Simulation summary

* O2-LCO, biaxial ε_∥ = -1.5%, (0001) plane: DFT-PBEsol lattice constant a 2.759 Å, unit cell dimension c 9.459 Å, crystal density 5.211 g/cm³, average distance from each atom to its closest neighbor 1.932 Å, d<sub>min</sub>(Co–first shell) 1.896 Å, longest Co bond length in the first coordination shell 1.897 Å; vs observed: unstrained LiCoO2 (O2, P63mc): a = 2.806, c = 9.52 Å; unstrained LiCoO2 (R-3m): density = 5.1 g/cm³
* hexagonal Li<sub>3</sub>P, +3% biaxial strain in (0001), no Poisson relaxation: GW (G₀W₀@PBEsol) theoretical band gap E<sub>g</sub> 1.60 eV
* InAgP2O6 [C2]: PBE+D3(BJ) lattice constant a 5.330 Å, unit-cell parameter b 9.210 Å, unit cell dimension c 5.622 Å, crystal density 4.819 g/cm³, average distance from each atom to its closest neighbor 1.724 Å, β angle of the conventional unit cell 108.2 °
* B11 TiAg [P4/nmm]: DFT-PBEsol (remark: doubtful) average v<sub>F</sub> 2.640 10⁵ m/s
* LiScN2I2 [P21/c]: optB86b-vdW (remark: doubtful: it includes the strain energy of another functional's geometry) formation energy from the elements -0.94 eV/atom
* lithium niobium oxide (Li<sub>2</sub>Nb<sub>4</sub>O<sub>11</sub>) [C2/m]: DFT-PBEsol (remark: doubtful) electron band mass 1.37 m₀
* calcium magnesium zinc nitride (CaMgZnN<sub>2</sub>) [P2/c]: DFT-PBE first-shell ⟨d⟩ at the Ca site 2.712 Å
* MgSiO3 [R32]: DFT-PBE lowest Γ-point phonon frequency excluding acoustic modes (imaginary reported as negative) 214.6 1/cm, ε<sub>∞</sub> (isotropic average) 3.264; vs observed: MgSiO3 (Pbca): electronic permittivity = 2.76 (along a, 60 K, polarised infrared reflectance)
* lithium iridium osmium oxide (Li<sub>2</sub>IrOsO<sub>6</sub>) [R-3]: revPBE density of states within about 0.2 eV of the Fermi energy 0.440 states/eV per atom
* lithium gold antimonide (LiAuSb) [P4<sub>2</sub>22]: LDA (VWN) (remark: doubtful: it includes the strain energy of another functional's geometry) relative energy E<sub>rel</sub> (reference: F-43m ordering) 105.0 meV/atom
* Li-Al compound Li<sub>3</sub>Al<sub>2</sub> [R-3m], (11-20) in-plane biaxial strain of +3.6%: MACE-MPA-0 (machine-learned potential) mean atomic volume 16.9 Å³ per atom
* hafnium titanium silicide (HfTi<sub>7</sub>Si<sub>8</sub>) [Fmmm]: AM05 (remark: doubtful: it includes the strain energy of another functional's geometry) formation energy from the elements -0.64 eV/atom